Simulation summary

- FeCo2Pt5Ni2(110) slab (space group P2/m), 9.2 Å film: HSE E_vac − EF 4.68 eV
- Ta2NbAl2, (100) film, about 14 Å thick (on the ordered crystal's own axes), with In for the outermost Al: optB88-vdW E_vac − EF 4.23 eV
- CrMnAl2, film, in (110) orientation,, about 10 Å thick, with Ga for the outermost Al: WC (remark: doubtful) E_vac − EF 4.43 eV
- BaIrAs2, (001) film, about 11 Å thick (on the ordered crystal's own axes), with Ru for the outermost Ir: HSE E_vac − EF 3.38 eV
- W5Mo (space group P4/mmm), (110) surface, 8.9 Å film: GGA-PBEsol E_vac − EF 4.92 eV
- Ru4Ir4Ni (space group I4/mmm), (110) surface, 11.3 Å film: r²SCAN E_vac − EF 5.31 eV
- La8AgCu2(110) slab (space group C2/m), 14.9 Å film: N12 E_vac − EF 2.37 eV
- Ca2Zn3(100) slab (space group P4/mbm), 10.6 Å film: r²SCAN E_vac − EF 2.57 eV
- MnFe2Ni(110) slab (space group P4mm), 6.9 Å film: r²SCAN (remark: doubtful) E_vac − EF 4.48 eV
- Bi2CuO4(100) slab (space group I4/mmm), 9.8 Å film: r2SCAN+SOC E_vac − EF 4.76 eV [experiment: Bi2CuO4 (P4/ncc): work function 5.79 eV (film, UPS secondary-electron cutoff)]
- La2NiAu2(010) slab (space group C2/m), 6.0 Å film: AM05 E_vac − EF 2.57 eV
- TiPtGa(11-20) slab (space group P6_3/mmc), 6.5 Å film: GGA-PBEsol E_vac − EF 4.85 eV
- CoSe, As substituting for Se in a sheet, 1 in 18: GGA-PBEsol E_vac − EF 4.43 eV
- Zr5C4 (space group R-3m), (10-11) surface, 8.6 Å film: GGA-PBEsol E_vac − EF 3.32 eV
- LaYAgZn(110) slab (space group P4mm), 10.2 Å film: HISS+SOC E_vac − EF 3.24 eV
- Ba3Ca(11-20) slab (space group P-6m2), 6.3 Å film: GGA-PBEsol (remark: doubtful: a label or description may not fit the structure that was computed) E_vac − EF 2.44 eV
- Ta3Nb4 (space group I4/mmm), (110) surface, 9.3 Å film: r²SCAN E_vac − EF 4.73 eV
- Sc5AsSe5(100) slab (space group C2/m), 11.4 Å film: GGA-PBEsol E_vac − EF 3.77 eV
- Ti4Nb3 (space group I4/mmm), (110) surface, 11.5 Å film: HSE E_vac − EF 4.59 eV
- Fe2Co3Ni2, film, in (100) orientation,, about 8 Å thick (on the ordered crystal's own axes), with Cu for the outermost Fe: HSEsol E_vac − EF 4.38 eV
- AsTe2(0001) slab (space group P-3m1), 10.9 Å film: HISS E_vac − EF 5.47 eV
- HfTaTi2Se8 (space group Cm), sheet, 1 layer: HSE12s E_vac − EF 5.12 eV
- Hf2In5, (100) film, about 10 Å thick: HSE12 E_vac − EF 3.84 eV
- SrMgAgZn(11-20) slab (space group R3m), 9.3 Å film: r²SCAN E_vac − EF 3.34 eV
- CaFeCoC2 (space group I-4m2), (100) surface, 5.1 Å film: HSE (remark: doubtful) E_vac − EF 4.05 eV
- YbNi4As2 (space group P42/mnm), (001) surface, 7.4 Å film: r2SCAN+rVV10 E_vac − EF 4.32 eV
- Ti6MoCo5(010) slab (space group Cmmm), 18.8 Å film: r2SCAN+rVV10 E_vac − EF 4.45 eV
- SrMg2Zn2In2(11-20) slab (space group R-3m), 9.2 Å film: HSE E_vac − EF 3.75 eV
- Ag2Zn2Sn(100) slab (space group P4/mbm), 3.9 Å film: r²SCAN (remark: doubtful) E_vac − EF 4.01 eV
- Pd2In(010) slab (space group Pnma), 6.3 Å film: GGA-PBEsol E_vac − EF 4.61 eV
- MgFe6Ge4(10-11) slab (space group R-3m), 12.6 Å film: GGA-PBEsol E_vac − EF 3.70 eV
- YPdBC(100) slab (space group P4/nmm), 11.1 Å film: r2SCAN+D3(BJ) E_vac − EF 3.61 eV